Calculated properties

[r2SCAN meta-GGA] Al4Ru5Ta (P4/mmm): lowest optical phonon at the zone centre (negative if imaginary) = 69.69 cm⁻¹
[DFT (PBEsol)] CoNi2Al (R-3m): magnetic moment = 0.55 μB per atom
[rVV10] PtSeSO8 (Cm) (remark: doubtful: it relaxed to a cell whose proportions differ from the given one's by over 8%): formation energy = -0.73 eV per atom
[HSE06 hybrid DFT] Cu2Ni3La (P6/mmm), +1.2% biaxial strain parallel to (0001): density of states within about 0.2 eV of the Fermi level = 0.314 states/eV per atom, energy relative to the unstrained cell = 3.067 meV/atom, mean in-plane stress, positive in tension = 2.697 GPa
[DFT (PBEsol)] trigonal lithium metaniobate, -0.5% biaxial strain parallel to (0001) (remark: without LO-TO splitting): highest zone-center phonon = 879 cm⁻¹; vs lab value: unstrained LiNbO3 (R-3): highest zone-centre phonon 738 cm⁻¹ (powder, Raman scattering)
[vdW-DF3-opt1] GaTlLi2Te4 (I-4), uniaxial ε_[001] = +2%, ε⊥ = 0: computed smallest direct gap = 0.979 eV
[HSE06 hybrid DFT] Ga2CrS4 (P-3m1), +1.5% biaxial strain parallel to (0001): computed band gap = 0.00 eV
[TASK] GaInB2N4 (I-42m): electron effective mass = 0.28 electron masses